DFT results

We ran r²SCAN+D3(BJ) on a Se-for-S substitution (4-fold site) in lacunar spinel V4AlS8 in F-43m (1 in 16) and found that its substitution energy is -0.98 eV.

We ran r2SCAN meta-GGA on a Si-for-Ga substitution in GaTaO4 in Pbcn (1 in 8) and found that its calculated widest gap near the Fermi level is 3.598 eV and its calculated gap between filled and empty levels is 0.000 eV. Experiment gives undoped GaTaO4 (P2/c) a band gap of 4.61 eV (powder, diffuse reflectance).

We ran r2SCAN meta-GGA on the Au4Cu3 (100) surface in I4/mmm (5.8 Å film) and found that its surface energy is 1.16 J/m2.

When GaAlS2Se in Cm is calculated with HISS, the calculated band gap is 3.47 eV.

When the (100) surface of Au2AgIn in I-4m2 (10.2 Å film) is calculated with HSEsol+SOC, the work function is 4.49 eV.

We ran r²SCAN+D3(BJ)-ATM on a neutral Po-on-Zn antisite in zinc-blende ZnPo (32-atom cell, Po-rich) and found that its defect formation energy is 2.57 eV.

We ran DFT-LDA on SnS2 in Pa-3 and found that its volume is 20.9 Å³/atom.

We ran BEEF-vdW on the Ti3Ru (110) surface in Fm-3m (8.8 Å film) and found that its net moment is 0.52 μB/atom.